Crystal  Symmetry  Case  Method  Remark  Result  observed
orthorhombic MgCoGeO₄  Imma  neutral magnesium-on-cobalt antisite defect, relative to the pure elements, supercell of 28 atoms  r2SCAN meta-GGA  doubtful: it includes the strain energy of another functional's geometry  formation energy -3.69 eV  -
tetragonal germanium(IV) oxide  -  (100)-oriented surface, film thickness 11.2 Å  HSE06@PBE  -  computed smallest direct gap 3.443 eV  bulk GeO2 (rutile, P42/mnm): band gap 4.68 eV (10 K, optical absorption)
monoclinic Ge₅Si₇  Cm  gallium replacing silicon (site 1 of 7), 14.3% Ga-doped  SCAN  -  computed gap between filled and empty levels 0.000 eV  -
titanium (Ti)  -  film with its surfaces parallel to the (10-10) planes, about 13 Å thick, with aluminum in place of the outermost titanium  DFT-LDA  -  mean distance to the nearest neighbour 2.646 Å; height between the outermost atoms 11.15 Å; distance from a replaced site to the nearest atom of the rest of the film 2.793 Å  -
hexagonal Pt₂CdSn  P-6m2  (11-20)-oriented surface, film thickness 6.2 Å  DFT-LDA  doubtful  density of states within about 0.2 eV of the Fermi level 0.390 states/eV per atom  -
Hf3As2S3  P-62m  (10-10) surface, 6.2 Å film  DFT (PBEsol)  -  surface energy 1.74 J/m²  -
orthorhombic CoNiGeSi  Pmc2₁  -  DFT (PBEsol)  -  density of states within about 0.2 eV of the Fermi level 0.335 states/eV per atom  -
trirutile magnesium antimonate  -  -  DFT (PBEsol)  -  bulk modulus 173 GPa  -